formula & symmetry & system & functional & remark & result & measured \\
\hline
γ-Si$_3$N$_4$ & - & - & HSE06@PBE & - & theoretical band gap 4.66 eV & band gap 5.05 eV \\
SnPtInAu & F$\bar{4}$3m, cubic & - & MACE-MPA-0 (machine-learned potential) & - & mean atomic volume 20.3 Å³/atom & - \\
Cu2InAlO4 & P-3m1 & - & SevenNet-l3i5 (machine-learned potential) & - & lowest ω$_{opt}$(Γ) (< 0 if imaginary) 54.41 cm-1 & - \\
Ge$_4$P$_2$BrCl & - & free-standing 2D crystal & DFT-PBEsol & doubtful & reciprocal of the direction-averaged inverse hole effective mass 0.693 m0 & - \\
Al$_2$In & P$\bar{3}$m1, trigonal & - & DFT-PBE & - & density of states within about 0.2 eV of the Fermi energy 0.428 states/eV per atom; mean Fermi velocity ⟨v$_F$⟩ 13.61 10⁵ m/s; isotropic shear modulus μ (Hill approximation) 6.15 GPa; Young's modulus (Voigt–Reuss–Hill average) 17.75 GPa; second-order elastic constant C$_{11}$ 77.52 GPa; second-order elastic constant C$_{12}$ 47.17 GPa & - \\
Ni$_2$SeO & P4/mmm, tetragonal & - & DFT-PBE & doubtful & total magnetic moment per atom 0.31 Bohr magnetons per atom & - \\
β-tridymite SiO$_2$ & P6$_3$/mmc, hexagonal & - & DFT-PBEsol & - & unit-cell edge length a 5.254 Å; c-axis lattice parameter 8.575 Å; ρ 1.946 g/cm³; average nearest-neighbor distance 1.608 Å; minimum first-shell coordination distance d$_{min}$ of Si 1.608 Å; maximum first-shell Si–neighbour separation r$_{max}$ 1.609 Å & a = 5.01, c = 8.18 Å (α-tridymite, hexagonal cell), density 2.2 g/cm³ (high tridymite, high-temperature form) \\
molybdite (MoO$_3$) & - & - & rev-vdW-DF2 & - & theoretical lowest direct band-gap energy E$_{dir}$ 2.632 eV & MoO3 (orthorhombic alpha-MoO3, Pnma): smallest direct gap 3.2 eV (nanostructure, diffuse reflectance spectroscopy) \\
PdCo & R$\bar{3}$m, rhombohedral & +1% [0001] uniaxial strain & DFT-PBE & - & total magnetic moment per atom 1.09 Bohr magnetons per atom & unstrained PdCo (alloy, Fm-3m): saturation moment per atom 1.165 μB (magnetic induction) \\
NbAlAs$_2$Br$_2$ & - & free-standing 2D crystal, in-plane ε$_{xx}$ = ε$_{yy}$ = +1.6% & DFT-PBE & doubtful & EA 5.07 eV & - \\
Ba3SrNb2O9 & P-3m1 & +2% uniaxial strain along [0001] & DFT-PBEsol & - & unit-cell edge length a 5.888 Å; c-axis lattice parameter 7.813 Å; ρ 5.871 g/cm³; average nearest-neighbor distance 2.162 Å; minimum first-shell coordination distance d$_{min}$ of Sr 2.406 Å; maximum first-shell Sr–neighbour separation r$_{max}$ 2.406 Å & - \\
WSe$_2$ & - & free-standing 2D crystal, in-plane ε$_{xx}$ = ε$_{yy}$ = +4% & optB86b-vdW & - & EA 4.26 eV & - \\
In$_4$NPAs$_2$ & Cm, monoclinic & - & PET-OMat-S (machine-learned potential) & - & mean atomic volume 24.9 Å³/atom & - \\
cubic perovskite GaBiO$_3$ & - & - & DFT-PBEsol & - & unit-cell edge length a 3.852 Å; ρ 9.488 g/cm³; average nearest-neighbor distance 2.086 Å; shortest interatomic distance involving Bi 2.724 Å & - \\
CdZnSSe & Pmm2 & - & DFT-r2SCAN & - & enthalpy of formation -0.83 eV per atom & - \\
Zn$_2$Be$_2$STe$_3$ & Cm, monoclinic & under biaxial strain of +2% in the (001) plane & AM05 & - & mean atomic volume 23.6 Å³/atom & - \\
RuNi & P4/mmm, tetragonal & keeping the NiCu lattice & revPBE & - & density of states within about 0.2 eV of the Fermi energy 1.263 states/eV per atom; mean Fermi velocity ⟨v$_F$⟩ 3.969 10⁵ m/s; maximum atom-resolved spin moment 0.000 μB & - \\
BeLu2P2S & P-6m2 & - & revTPSS & - & effective mass of electrons 0.54 m0 & - \\
β-HgS & - & - & BLYP & - & mean atomic volume 29.1 Å³/atom & volume 25.05 Å³/atom (diffraction) \\
AlAg$_6$Sb & Pmm2, orthorhombic & -1% [010] uniaxial strain & vdW-DF-C09 & - & density of states within about 0.2 eV of the Fermi energy 0.279 states/eV per atom & - \\
Nb$_3$Se$_4$ & - & free-standing 2D crystal & DFT-PBE & - & density of states within about 0.2 eV of the Fermi energy 0.665 states/eV per atom & - \\
CoMoSi & F$\bar{4}$3m, cubic & keeping the HfCoSi lattice & DFT-PBEsol & - & density of states within about 0.2 eV of the Fermi energy 1.379 states/eV per atom; mean Fermi velocity ⟨v$_F$⟩ 1.591 10⁵ m/s; maximum atom-resolved spin moment 0.447 μB; ħω_p (directional average) 3.039 eV; direction-averaged resistivity scaling figure of merit (ρ$_{0λ}$) 12.13 10⁻¹⁶ Ω m² & - \\
Hf$_2$ScKO$_6$ & P4/mmm, tetragonal & - & DFT-PBEsol & - & mean atomic volume 13.0 Å³/atom & - \\
Ta$_2$HfC$_3$ & I4/mmm, tetragonal & - & WC & - & theoretical band gap 0.00 eV & - \\